r2SCAN predicts that BMn₂Pt₆ (Fm-3m) has a ΔH_f of -0.53 eV atom⁻¹.
r2SCAN gives titanium diantimonide (I4/mcm) a ΔH_f of -0.41 eV atom⁻¹.
r2SCAN+U predicts that GdBi22Cu8ScO48 (C2) has a ΔH_f of -1.30 eV atom⁻¹.
In the lab, Cu3S4Sb (I-42m) shows a formation enthalpy of -248 kJ/mol (powder, 298 K, EMF). r2SCAN+rVV10 predicts that famatinite Cu₃S₄Sb has a ΔH_f of -0.32 eV atom⁻¹.
r2SCAN+D4 gives Bi₄Te₂Y (R-3m) a ΔH_f of -0.59 eV atom⁻¹.
r2SCAN+rVV10 predicts that Bi₉Pb₈Te₉ (Imm2) has a ΔH_f of -0.28 eV atom⁻¹.
r2SCAN predicts that GaO₆Sb₃ (P-1) has a ΔH_f of -1.53 eV atom⁻¹.
r2SCAN+rVV10 gives Er4SbAs3 (Pm-3m) a ΔH_f of -1.64 eV atom⁻¹.
r2SCAN+rVV10 predicts that InLu₂Na₃P₆S₁₈ (C2) (non-spin-polarized) has a ΔH_f of -0.91 eV atom⁻¹.
r2SCAN gives BaCaO₄ (C2/m) a ΔH_f of -2.05 eV atom⁻¹.
r2SCAN predicts that Ba₄GeSe₂ (I-42d) has a ΔH_f of -1.59 eV atom⁻¹.
r2SCAN+rVV10 predicts that K₂PdSe₂ (Immm) has a ΔH_f of -1.05 eV atom⁻¹.